Computed values

According to PBE+D3(BJ), a sheet of HfTiSSe3 (Pm) (layer number N = 1) has a formation energy of -1.18 eV/atom. According to HSE06@PBE, a sheet of BiSbS3 (Pnma) (layer number N = 1) has an electron affinity of 4.12 eV. According to AM05, a neutral In vacancy in Au2InGa2 (P63/mmc) (30-atom cell) has a density of states within about 0.4 eV of the Fermi level of 0.363 states/eV per atom. According to PBE, a SnGeSb2Te5(010) slab (Cm) (6.1 Å thick film) has an ionization potential of 4.27 eV. At the LDA level, CuSi2P3 (P3m1) shows a density of states within about 0.2 eV of the Fermi level of 0.343 states/eV per atom. In experiments on Sb2SeTe2 (R-3m), the volume is 30.32 Å³/atom (302 K, diffraction). According to PET-OMat-S+D3(BJ) (machine-learned potential), tetradymite-type Sb2SeTe2 (R-3m) has a volume of 30.0 Å³/atom. According to r2SCAN, a neutral oxygen vacancy defect (site 2 of 3) in MgTaNbO6 (P4_2nm) (36-atom simulation cell) (remark: doubtful: the moment doesn't fit the electron count, so bands are partly filled on this k-mesh) has a calculated widest gap near the Fermi level of 2.336 eV and a calculated gap between filled and empty levels of 0.000 eV. According to PBEsol, the (110) surface of Sc3Al2N5 (I4/mmm) (8.7 Å film) has a surface energy of 1.14 J/m2. According to Stillinger-Weber (force field), Cd3HgSTeSe2 (Cm) has a transverse speed of sound in a polycrystal of 2.057 km/s and an elastic Debye temperature of 223.6 K. At the rVV10 level, a sheet of CrSiTe3 (R-3) (layer number N = 1) shows a formation energy of -0.03 eV/atom. According to PBEsol, a neutral sulfur vacancy defect (next to 3 Cd and 1 Zn) in CdHgZn2S4 (Cm) (+1% biaxial strain in the (10-10) plane, 32-atom supercell) has a mean outward shift of the defect site's first shell of neighbours of -0.234 Å and a largest shift of a host atom of 0.488 Å. Experimentally, WMoSe2S2 (alloy, P63/mmc) has an optical gap of 1.74 eV (nanostructure, UV-Vis absorbance). At the HSE06@PBE level, WMoSe2S2 (P3m1) shows a calculated widest gap near the Fermi level of 1.077 eV and a calculated gap between filled and empty levels of 1.077 eV. Measurements on RuO2 (P42/mnm) find a work function of 5 eV (approximate, electrode). According to PBE, the (100) surface of RuO2 (P42/mnm) (4.5 Å film) has a work function of 5.41 eV. According to PW91, Hg substituting for Ga (site 1 of 2) in Ga2AlN3 (P63mc) (1 in 12) (remark: doubtful: it includes the strain energy of another functional's geometry) has a substitution energy of 5.01 eV. At the LDA level, a C16 Zr2Fe(101) slab (4.2 Å thick film) shows a work function of 3.80 eV. At the PBE level, an InScO3(11-20) slab (R3c) (5.5 Å thick film) shows an electron affinity of 4.54 eV. According to r²SCAN+D3(BJ), a sheet of TiSn3S7Se (Cm) (layer number N = 1) has a formation energy of -0.69 eV/atom. At the PBEsol level, Pt2GeSi (Pmn21) shows a formation energy of -0.62 eV/atom. According to PBE, an ordered Ta0.5Nb0.5C(11-20) slab (P-6m2) (7.6 Å thick film) has a density of states within about 0.2 eV of the Fermi level of 0.402 states/eV per atom. At the LDA level, the (100) surface of Ni3Te2 (P21/m) (12.2 Å film) shows a work function of 4.63 eV. According to PBEsol, YLuSi2O7 (C2) has an electron effective mass of 0.48 m_e. According to TPSS, a chalcopyrite MgSiN2(110) slab (9.8 Å thick film) (remark: doubtful: it includes the strain energy of another functional's geometry) has a surface energy of 2.10 J/m2. According to PBEsol, an ordered Ge0.75Si0.25(100) slab (C2/m) (13.0 Å thick hydrogen-passivated film) has a surface energy relative to the bulk and H2 molecules of 0.317 J/m². At the SevenNet-0 (machine-learned potential) level, NaCl-type SnAs shows a volume of 24.7 Å³/atom.